Calculated properties

Q: What does revPBE give for CrFeO3 (R32)?
A: The V/N is 10.2 Å3/atom.

Q: What does PBEsol give for CuNiHf2 (#38) ((001) biaxial strain, ε = +1%)?
A: The V/N is 16.3 Å3/atom.

Task: estimate the PBE result for FeRu2Zr3As3 (#46).
Answer: V/N 16.4 Å3/atom

Q: What does PBE+D3(BJ) give for 2H-SnS2 (P-3m1) (-0.8% biaxial strain in the (0001) plane)?
A: The V/N is 22.3 Å3/atom.

Task: estimate the GFN1-xTB (tight binding) result for WNbS2Se2 (P3m1) (+0.8% biaxial strain in the (0001) plane).
Answer: V/N 17.8 Å3/atom

Task: estimate the PBE result for Cd2PCl (#156).
Answer: V/N 29.4 Å3/atom

Q: What does EAM (force field) give for Al3Pt2 (R-3m) (remark: doubtful: it relaxed to a cell whose proportions differ from the given one's by over 8%)?
A: The V/N is 15.6 Å3/atom.

Q: What does PBE give for HgMgSeTe (P4/mmm)?
A: The V/N is 26.1 Å3/atom.

Task: estimate the MACE-MPA-0 (machine-learned potential) result for ordered Ga0.25Al0.75Sb (#115).
Answer: V/N 29.9 Å3/atom

Q: What does r2SCAN give for HgCr2S4 (Fd-3m)?
A: The V/N is 19.5 Å3/atom.

Task: estimate the SevenNet-0 (machine-learned potential) result for Ge3N4 (#220) (under 2 GPa).
Answer: V/N 11.5 Å3/atom

Task: estimate the PBEsol result for Zn3HgPbS5 (#160).
Answer: V/N 22.8 Å3/atom

Task: estimate the PBEsol result for Ti2NbVN4 (Pmmm).
Answer: V/N 9.4 Å3/atom

Task: estimate the MACE-MPA-0 (machine-learned potential) result for VTaSe5 (#107) (under 2 GPa).
Answer: V/N 35.6 Å3/atom

Task: estimate the PET-OMAD-S+D3(BJ) (machine-learned potential) result for ordered Ge0.25Si0.75O2 (#143) (under 1.5 GPa).
Answer: V/N 15.2 Å3/atom

Task: estimate the MACE-MPA-0 (machine-learned potential) result for SrCsClI2 (#123).
Answer: V/N 48.2 Å3/atom

Q: What does MACE-MPA-0 (machine-learned potential) give for CaBi2 (Cmcm)?
A: The V/N is 32.0 Å3/atom.
Experiment gives it a volume of 30.82 Å³/atom (diffraction).

Task: estimate the PBE result for NaGe2N3 (Cmc21) (-0.75% uniaxial strain along [010]).
Answer: V/N 12.6 Å3/atom

Task: estimate the PBEsol result for ordered Hg0.2Zn0.8S (#160) (under uniaxial strain of +0.5% in the [1-100] direction).
Answer: V/N 20.4 Å3/atom

Task: estimate the PBEsol result for PbRbBr3 (#221) (under 2 GPa).
Answer: V/N 37.1 Å3/atom

Q: What does PET-OMat-S (machine-learned potential) give for B2 NiAl (Pm-3m) (+0.8% biaxial strain in the (111) plane)?
A: The V/N is 12.2 Å3/atom.
In experiments on unstrained NiAl (Pm-3m), the volume is 11.96 Å³/atom (diffraction).

Q: What does LDA give for ZnFeO2 (#187) (remark: not the ground state)?
A: The V/N is 10.9 Å3/atom.

Task: estimate the PBE result for SnSi5Ge6 (#8).
Answer: V/N 23.1 Å3/atom

Task: estimate the PBEsol result for Zr2NbGeO8 (#115).
Answer: V/N 10.8 Å3/atom

Q: What does PET-MAD-S 1.6 (machine-learned potential) give for Zn2Nb (#227)?
A: The V/N is 14.8 Å3/atom.
In the lab, Zn2Nb (P63/mmc) shows a volume of 15.02 Å³/atom (diffraction).

Task: estimate the PET-OMat-S (machine-learned potential) result for Sb (#221).
Answer: V/N 29.6 Å3/atom
In the lab, it shows a volume of 31.55 Å³/atom (diffraction).

Task: estimate the PBE+D3(BJ) result for In2O (Pn-3m).
Answer: V/N 21.6 Å3/atom

Task: estimate the PBE result for TiZrHfN3 (#156) (under uniaxial strain of -0.5% in the [0001] direction).
Answer: V/N 11.2 Å3/atom

Q: What does GFN1-xTB (tight binding) give for In4NPAs2 (#6) (under uniaxial strain of +2.4% in the [010] direction)?
A: The V/N is 24.5 Å3/atom.

Q: What does GFN1-xTB (tight binding) give for Ge5Si (#44) ((001) biaxial strain, ε = +1.5%)?
A: The V/N is 24.3 Å3/atom.

Q: What does PBE give for Ti3Cr2Fe2B3 (R-3m)?
A: The V/N is 12.2 Å3/atom.

Task: estimate the PBEsol result for InBPAs (#46).
Answer: V/N 18.8 Å3/atom